DFT results

1. MgPbSe2 [R3m]: LDA cell volume per atom 31.1 Å³ per atom
2. CoRu₃Si₈ [Cmmm]: PBE cell volume per atom 14.3 Å³ per atom
3. YBaCuFeO5 [P4mm], +1.2% biaxial strain in the (001) plane: CHGNet 0.3.0 (machine-learned potential) cell volume per atom 13.8 Å³ per atom
4. ordered Ta₁.₅Nb₀.₅C [P2/m]: r2SCAN cell volume per atom 13.9 Å³ per atom
5. Be2TaVC2 [P-6m2]: MACE-MPA-0 (machine-learned potential) cell volume per atom 8.5 Å³ per atom
6. ordered AlP₀.₆As₀.₄ [R3m]: PET-OMat-S (machine-learned potential) cell volume per atom 21.9 Å³ per atom
7. ScNbGe₂ [Pmn2₁], biaxial ε∥ = +1.5%, (100) plane: PBE cell volume per atom 18.1 Å³ per atom
8. PbGePAs [R3m], P = 2 GPa: PBE+D3(BJ) cell volume per atom 27.0 Å³ per atom
9. tetragonal strontium titanium oxide [I4/mcm]: rigid-ion Morse (force field) (remark: doubtful) cell volume per atom 12.1 Å³ per atom; vs experimental value: volume = 11.84 Å³/atom (diffraction)
10. LaYSc2O6 [I-42m]: PBEsol cell volume per atom 12.6 Å³ per atom
11. ordered Sn₀.₅Ge₀.₅S₀.₅Se₁.₅ [P3m1]: revPBE+D3(BJ) (remark: doubtful: it relaxed to a cell whose proportions differ from the given one's by over 8%) cell volume per atom 22.5 Å³ per atom
12. NaCl-type cadmium(II) telluride: PBEsol cell volume per atom 26.8 Å³ per atom; vs experimental value: CdTe (F-43m): volume = 34.01 Å³/atom (diffraction)
13. β-AuCd, biaxial ε∥ = +1.6%, (001) plane: PBEsol cell volume per atom 18.3 Å³ per atom; vs experimental value: unstrained AuCd (Pm-3m): volume = 18.30 Å³/atom (diffraction)
14. L12 LuAl₃ [Pm3̄m], biaxial ε∥ = -1%, (001) plane: PBEsol cell volume per atom 17.8 Å³ per atom
15. rock-salt PbTe [Fm-3m]: PBE cell volume per atom 35.7 Å³ per atom; vs experimental value: volume = 33.73 Å³/atom (diffraction)
16. Cd₂TiSiO₆ [Fm3̄m]: MACE-MPA-0 (machine-learned potential) cell volume per atom 10.5 Å³ per atom
17. Zr₃SnS₈ [Imm2]: PBE+D3(BJ) cell volume per atom 21.8 Å³ per atom
18. VReS₃Se [P3m1]: PBE+D3(BJ) cell volume per atom 17.3 Å³ per atom
19. Nb₂CSi [R3̄m]: r2SCAN cell volume per atom 14.2 Å³ per atom
20. Ni3C [Pnma], +2.4% uniaxial strain along [001]: PBEsol cell volume per atom 9.0 Å³ per atom
21. lutetium oxide iodide [P4/nmm]: PET-OMAD-S+D3(BJ) (machine-learned potential) cell volume per atom 20.5 Å³ per atom; vs experimental value: volume = 22.80 Å³/atom (293 K, diffraction)
22. Ba₂ScTaO₆ [Pmm2]: PBE cell volume per atom 14.4 Å³ per atom
23. wurtzite gallium(III) antimonide [P6₃mc]: MACE-MPA-0+D3(BJ) (machine-learned potential) cell volume per atom 28.6 Å³ per atom
24. Ti₂Ag [I4/mmm], P = 1.5 GPa: RPBE cell volume per atom 17.6 Å³ per atom